Calculated properties

compound & space group & functional & calculated band-gap energy [eV] & lab value \\
\hline
B2 magnesium oxide & - & HSE06 & 4.32 & MgO (rock salt, Fm-3m): band gap 7.83 eV \\
strontium pyrotantalate & Cmcm & evGW0 & 5.37 & band gap 4.6 eV (powder) \\
Th$_5$NiBi$_3$ & P6$_3$/mcm & r²SCAN & 0.00 & - \\
InSiTe$_3$ & P$\bar{3}$1m & HSE06+D3 & 0.79 & - \\